How well do first-principles methods describe HoPt3 (Pm-3m)?

Lattice constant a. Calculations give 4.056 Å with OFR2, 4.078 Å with optB86b-vdW, 4.111 Å with optB88-vdW, 4.069 Å with HSE, 4.076 Å with r²SCAN, 4.108 Å with GGA-PBE, 4.064 Å with r²SCAN+D4, 4.055 Å with r²SCAN+D3, 4.015 Å with DFT-LDA, 4.041 Å with SCAN, 4.057 Å with vdW-DF-cx, 4.07 Å with PBE0, 4.25 Å with vdW-DF2 and 4.059 Å with PBE+D3. Measurements give 4.064 Å (diffraction) and 4.058 Å (ordered Cu3Au type).

Volume. Calculations give 16.85 Å³/atom with PBE0, 16.93 Å³/atom with r²SCAN, 16.68 Å³/atom with OFR2, 16.56 Å³/atom with GGA-PBEsol, 16.84 Å³/atom with HSE, 16.17 Å³/atom with DFT-LDA, 16.8 Å³/atom with r²SCANh, 17.93 Å³/atom with rVV10, 16.5 Å³/atom with SCAN, 16.69 Å³/atom with vdW-DF-cx, 16.46 Å³/atom with MS2, 16.96 Å³/atom with optB86b-vdW, 17.33 Å³/atom with GGA-PBE and 16.37 Å³/atom with HSEsol. Experiment gives 16.78 Å³/atom (diffraction).